DFT results

## tetragonal Cu<sub>2</sub>BaO<sub>2</sub> (space group I4<sub>1</sub>/amd), -1.5% biaxial strain in the (110) plane
HSE06 results
a-axis lattice constant: 5.776 angstrom
cell length c: 9.912 angstrom
mass density: 5.958 g/cc
mean NN distance: 1.985 angstrom
minimum first-shell coordination distance d<sub>min</sub> of O: 1.835 angstrom
d<sub>max</sub> from O to its first coordination shell: 1.835 angstrom
observed: unstrained Cu2BaO2 (I41/amd): a = 5.722, c = 10.064 Å (diffraction)

## trigonal Al<sub>3</sub>GaB<sub>2</sub>N<sub>6</sub> (space group P3m1), at 5 GPa
r2SCAN results
a-axis lattice constant: 2.936 angstrom
cell length c: 14.36 angstrom
mass density: 3.970 g/cc
mean NN distance: 1.715 angstrom
minimum first-shell coordination distance d<sub>min</sub> of N: 1.508 angstrom
d<sub>max</sub> from N to its first coordination shell: 1.932 angstrom

## CdInAsS (space group R3m)
PBEsol results
a-axis lattice constant: 4.229 angstrom
cell length c: 20.61 angstrom
mass density: 5.217 g/cc
mean NN distance: 2.561 angstrom

## trigonal Sn<sub>3</sub>TaS<sub>2</sub>Se<sub>6</sub> (space group P3m1), at 4.5 GPa
r²SCAN+D3(BJ) results
a-axis lattice constant: 3.646 angstrom
cell length c: 23.05 angstrom
mass density: 6.725 g/cc
mean NN distance: 2.608 angstrom
minimum first-shell coordination distance d<sub>min</sub> of Sn: 2.560 angstrom
d<sub>max</sub> from Sn to its first coordination shell: 2.653 angstrom

## COS (space group R3m), at 4.5 GPa
HSE06+D3 results
a-axis lattice constant: 5.540 angstrom
cell length c: 5.538 angstrom
mass density: 2.033 g/cc
mean NN distance: 1.287 angstrom
minimum first-shell coordination distance d<sub>min</sub> of O: 1.161 angstrom
d<sub>max</sub> from O to its first coordination shell: 1.161 angstrom
observed: COS (F0_2, R3m) at ambient pressure: a = 6.21, c = 5.87 Å (below 135 K)

## orthorhombic Ni<sub>3</sub>Fe<sub>8</sub>Mn (space group Pmmm)
r2SCAN results
a-axis lattice constant: 4.020 angstrom
cell parameter along the b axis: 4.051 angstrom
cell length c: 8.631 angstrom
mass density: 8.008 g/cc
mean NN distance: 2.462 angstrom
minimum first-shell coordination distance d<sub>min</sub> of Ni: 2.462 angstrom

## tetragonal Cu<sub>2</sub>CeSi<sub>2</sub> (space group I4/mmm), at 8 GPa
r2SCAN results
a-axis lattice constant: 3.988 angstrom
cell length c: 9.576 angstrom
mass density: 7.053 g/cc
mean NN distance: 2.474 angstrom
minimum first-shell coordination distance d<sub>min</sub> of Cu: 2.346 angstrom
d<sub>max</sub> from Cu to its first coordination shell: 2.346 angstrom
observed: Cu2CeSi2 (ThCr2Si2 type, I4/mmm) at ambient pressure: a = 4.1, c = 9.924 Å (powder, 300 K, X-ray diffraction)

## monoclinic Si<sub>2</sub>H<sub>2</sub>Cl<sub>4</sub> (space group P2<sub>1</sub>/c)
HSE06+D3 results
a-axis lattice constant: 7.240 angstrom
cell parameter along the b axis: 6.737 angstrom
cell length c: 8.545 angstrom
mass density: 1.654 g/cc
mean NN distance: 1.758 angstrom
conventional-cell β: 105.5 deg

## Hf3PtSe8 (space group P-3m1)
r²SCAN+D3(BJ) results
a-axis lattice constant: 3.732 angstrom
cell length c: 24.09 angstrom
mass density: 7.785 g/cc
mean NN distance: 2.623 angstrom
minimum first-shell coordination distance d<sub>min</sub> of Hf: 2.660 angstrom
d<sub>max</sub> from Hf to its first coordination shell: 2.660 angstrom

## monoclinic MgSr<sub>2</sub>O<sub>2</sub>I<sub>2</sub> (space group C2/m)
HSE06 results
a-axis lattice constant: 12.13 angstrom
cell parameter along the b axis: 4.143 angstrom
cell length c: 8.301 angstrom
mass density: 4.554 g/cc
mean NN distance: 2.424 angstrom
conventional-cell β: 121.9 deg

## tetragonal Ga<sub>5</sub>FeZr (space group P4/mmm)
r2SCAN results
a-axis lattice constant: 4.079 angstrom
cell length c: 6.686 angstrom
mass density: 7.398 g/cc
mean NN distance: 2.544 angstrom

## HfNb2Pd15Si3 (space group Cmmm), +0.8% uniaxial strain along [010]
r2SCAN results
a-axis lattice constant: 5.580 angstrom
cell parameter along the b axis: 16.95 angstrom
cell length c: 6.846 angstrom
mass density: 10.49 g/cc
mean NN distance: 2.549 angstrom
minimum first-shell coordination distance d<sub>min</sub> of Si: 2.450 angstrom